We ran SevenNet-0+D3(BJ) (machine-learned potential) on O4SiTi (No. 216) and found that its lowest optical phonon at the zone centre (negative if imaginary) is -49.59 cm⁻¹.

When CoCuInPd (No. 216) is calculated with DFT (LDA), the volume is 13.5 Å³ per atom.

When an ultrathin sheet of ordered BiBr0.5I0.5Cl2 is calculated with DFT-PBEsol, the mean electron mass is 0.66 electron masses.

When Nb2O9Pb3Sn (No. 123) is calculated with DFT-PBEsol, the energy of formation is -1.84 eV per atom.

When AlMo6Pt (No. 115) is calculated with SevenNet-0 (machine-learned potential) (remark: without LO-TO splitting), the top optical phonon is 278 cm⁻¹.

When ZrS2 (P63/mmc) is calculated with DFT (r2SCAN) (remark: doubtful: it includes the strain energy of another functional's geometry), the energy relative to the Fm-3m structure is -65.31 meV/atom.

When MoO5Pb (No. 38) is calculated with DFT (LDA) (remark: doubtful: the gap is so narrow that the bands may be crossed or inverted), the calculated smallest direct gap is 0.592 eV.

When CoFe (Cm) (+2.4% uniaxial strain along [100]) is calculated with MEAM (force field), the volume is 11.6 Å³ per atom. When unstrained CoFe (Pm-3m) is measured, the volume is 11.66 Å³/atom (diffraction).